{"compound": "zinc-blende GaAs", "space_group": "F-43m", "system": "(110) surface, 10.2 Å film", "method": "HSE06@PBE", "calculated E_g [eV]": 1.41, "experiment": "bulk GaAs (zincblende, F-43m): band gap = 1.42 eV (300 K, spectroscopic ellipsometry)"}
{"compound": "ordered AlP₀.₂As₀.₈", "space_group": "I-4", "system": "(100) facet, film thickness 13.4 Å", "method": "DFT-LDA", "ionisation energy [eV]": 4.85}
{"compound": "WMoS₃Se", "space_group": "P3m1", "system": "arsenic atom occupying a selenium lattice site (As_Se), 1-in-4 replacement", "method": "PBE+D3(BJ)", "remark": "doubtful", "net μ_spin per cell [μ_B]": 0.384, "largest on-site spin moment [μ_B]": 0.063}
{"compound": "Cu3Au-type MnNi₃", "system": "(111) facet, film thickness 8.2 Å", "method": "DFT (PBE)", "E_surf [J/m2]": 1.98}
{"compound": "NiCu", "space_group": "P4/nmm", "system": "(001) facet, film thickness 14.1 Å", "method": "DFT (PBEsol)", "work function Φ [eV]": 4.74}
{"compound": "NbSe₂", "system": "arsenic atom occupying a selenium lattice site (As_Se) in a sheet, in-plane strain ε_xx = ε_yy = -0.75%, 12.5% As", "method": "DFT-LDA", "distance between the outermost atomic planes [Å]": 3.379, "avg. dopant–NN distance (3 neighbors) [Å]": 2.532, "relative change in area per atom [%]": 0.000}
{"compound": "RuCu₂Al₆", "space_group": "Cmmm", "method": "vdW-DF-cx", "density of states within about 0.4 eV of the Fermi energy [states/eV per atom]": 0.439}
{"compound": "Ti₄PtAl₇", "space_group": "Pmmm", "system": "neutral titanium vacancy (V_Ti) (next to 10 Al and 2 Ti), periodic cell with 24 atoms", "method": "RPBE", "density of states within about 0.4 eV of the Fermi energy [states/eV per atom]": 0.603}
{"compound": "Li4S3O", "space_group": "P3m1", "method": "r2SCAN meta-GGA", "remark": "doubtful: it includes the strain energy of another functional's geometry", "formation energy referenced to the P63/mmc phases of LiO and LiS [meV atom⁻¹]": 59.07}
{"compound": "ordered LuSe₀.₂₅S₀.₇₅", "space_group": "Pm-3m", "method": "DFT (PBE)", "formation energy [eV atom⁻¹]": -1.72}
{"compound": "HfZrNi₂Sn₂", "space_group": "R3m", "method": "DFT (PBE)", "calculated smallest valence-to-conduction band gap at the same k-point [eV]": 0.904}
{"compound": "NbReSi", "space_group": "P31m", "system": "neutral Si vacancy (6-fold site), 27-atom cell", "method": "DFT (PBE)", "mean outward relaxation of the nearest neighbours around the defect [Å]": -0.087, "maximum change in position of a host atom [Å]": 0.109}
{"compound": "Heusler LiNi₂Sn", "system": "(110) facet, film thickness 4.2 Å", "method": "DFT (PBE)", "work function Φ [eV]": 3.83}
{"compound": "ZrSe₂", "system": "two-dimensional crystal", "method": "DFT (PBEsol)", "lattice parameter a [Å]": 3.640, "distance between the outermost atomic planes [Å]": 3.365}
{"compound": "LiMgAs", "space_group": "P4/nmm", "system": "(100) facet, film thickness 5.9 Å", "method": "DFT (PBEsol)", "average nearest-neighbor distance ⟨d_NN⟩ [Å]": 2.535, "geometric slab thickness excluding atomic radii [Å]": 4.749, "shortest interatomic contact [Å]": 2.459}
{"compound": "NaYS2", "space_group": "R-3m", "method": "DFT (PBE)", "lattice parameter a [Å]": 3.982, "length of lattice vector c [Å]": 20.03, "calculated density [g cm⁻³]": 3.188, "average nearest-neighbor distance ⟨d_NN⟩ [Å]": 2.798, "shortest interatomic contact [Å]": 2.752, "experiment": "a = 3.968, c = 19.89 Å (α-NaFeO2 type, X-ray diffraction)"}
{"compound": "hexagonal GaN", "system": "neutral nitrogen vacancy (V_N), 36-atom supercell, Ga-rich conditions", "method": "PET-OMat-S (machine-learned potential)", "defect formation enthalpy ΔH_f [eV]": 1.78}
{"compound": "SnSTe", "space_group": "P3m1", "system": "two-dimensional crystal, number of layers: 1", "method": "WC", "density of states within about 0.2 eV of the Fermi energy [states/eV per atom]": 0.388}
{"compound": "Fe2Co2Ni", "space_group": "C2/m", "method": "vdW-DF-C09", "magnetization M [μ_B/atom]": 1.81}
{"compound": "TiCrBr2Cl4", "system": "sheet", "method": "DFT (PBEsol)", "formation energy [eV atom⁻¹]": -1.35}
{"compound": "In₄Ga₁₂Te₄SbSe₁₁", "space_group": "P3m1", "method": "PBEsol+D3", "remark": "doubtful", "largest on-site spin moment [μ_B]": 0.035}
{"compound": "zincblende InAs", "space_group": "F-43m", "method": "DFT (PBEsol)", "V/N [Å^3/atom]": 28.3, "experiment": "volume = 27.79 Å³/atom (diffraction)"}
{"compound": "NbWO₄", "space_group": "Cmmm", "system": "(100) facet, film thickness 7.0 Å", "method": "DFT (PBEsol)", "E_surf [J/m2]": 1.48}
{"compound": "Mo12CoPtAl2", "space_group": "Fm-3", "method": "DFT (PBE)", "calculated E_g [eV]": 0.00}
{"compound": "In₂CO", "space_group": "R3m", "system": "neutral carbon vacancy (V_C), 28-atom supercell, referenced to the pure elements", "method": "DFT (PBE)", "defect formation enthalpy ΔH_f [eV]": -1.69}
{"compound": "C15 MgZn₂", "space_group": "Fd-3m", "system": "neutral zinc vacancy (V_Zn), periodic cell with 24 atoms", "method": "DFT-LDA", "density of states within about 0.4 eV of the Fermi energy [states/eV per atom]": 0.248}
{"compound": "cubic BSb", "system": "beryllium atom occupying a boron lattice site (Be_B), 1-in-16 replacement", "method": "r2SCAN meta-GGA", "ΔE_sub [eV]": -0.19}
{"compound": "Al₂AsPO₈", "space_group": "I-4", "method": "MACE-MPA-0 (machine-learned potential)", "modulus of rigidity (Hill average) [GPa]": 21.40, "E_VRH [GPa]": 49.12, "C11 [GPa]": 44.97, "C12 [GPa]": 3.22, "C13 [GPa]": 15.81, "C33 [GPa]": 54.97}
{"compound": "CsCl-type LiPd", "system": "(110) facet, film thickness 10.4 Å", "method": "revPBE", "E_surf [J/m2]": 0.85}
{"compound": "Cd₂HgSeTe₂", "space_group": "Imm2", "system": "(010) facet, film thickness 4.6 Å", "method": "DFT-LDA", "conduction band minimum below the vacuum level [eV]": 3.81}
{"compound": "Ag₆InSn", "space_group": "P4/mmm", "system": "neutral silver vacancy (V_Ag) (next to 8 Ag and 4 Sn), periodic cell with 32 atoms", "method": "DFT (PBEsol)", "mean outward relaxation of the nearest neighbours around the defect [Å]": -0.035, "maximum change in position of a host atom [Å]": 0.061}
{"compound": "Ge₅C₃", "space_group": "P-43m", "method": "GFN1-xTB (tight binding)", "modulus of rigidity (Hill average) [GPa]": 68.98, "E_VRH [GPa]": 173.8, "maximum phonon frequency at Γ (simulation cell) [cm⁻¹]": 513.4, "ΔE_mix vs. Fd-3m C and Fd-3m Ge [meV atom⁻¹]": 1015, "Poisson's ratio (Hill)": 0.260, "theoretical Vickers hardness (H_v, empirical model) [GPa]": 10.42}